How well do first-principles methods describe Mg3(BO3)2 (Pnnm)?

Volume
- calculated, r²SCAN: 9.27 Å³/atom
- calculated, PBE0: 9.28 Å³/atom
- calculated, GGA-PBEsol: 9.275 Å³/atom
- calculated, the RPA on the volume (on r2SCAN's orbitals): 9.27 Å³/atom
- calculated, RPBE: 9.91 Å³/atom
- calculated, PBE+D3: 9.34 Å³/atom
- calculated, HSE: 9.28 Å³/atom
- calculated, GGA-PBE: 9.545 Å³/atom
- calculated, LDA: 8.96 Å³/atom
- calculated, r2SCAN+D3: 9.16 Å³/atom
- calculated, HSEsol: 9.09 Å³/atom
- calculated, B3LYP: 9.45 Å³/atom
- calculated, revPBE: 9.84 Å³/atom
- calculated, BLYP: 9.77 Å³/atom
- measured: 9.29 Å³/atom (diffraction)

Density
- calculated, GGA-PBE: 3.013 g/cm³
- calculated, GGA-PBEsol: 3.101 g/cm³
- calculated, r²SCAN: 3.1 g/cm³
- calculated, derived from the RPA on the volume (on r2SCAN's orbitals): 3.103 g/cm³
- calculated, PBE0: 3.1 g/cm³
- calculated, HSE: 3.1 g/cm³
- calculated, r2SCAN+rVV10: 3.13 g/cm³
- measured: 3.1 g/cm³ (kotoite, natural mineral)

Static dielectric constant
- calculated, GGA-PBEsol: 7.52
- calculated, BLYP: 8.09
- calculated, r²SCAN: 7.1
- calculated, r2SCAN+rVV10: 7
- calculated, PBE+D3: 7.48
- calculated, LDA: 7.25
- calculated, HSEsol: 7.05
- calculated, B3LYP: 7.51
- calculated, r2SCAN+D3: 6.97
- calculated, revPBE: 8.12
- calculated, RPBE: 8.21
- calculated, GGA-PBE: 7.83
- calculated, HSE: 7.27
- calculated, PBE0: 7.25
- measured: 7.2 (ceramic, at 16 GHz)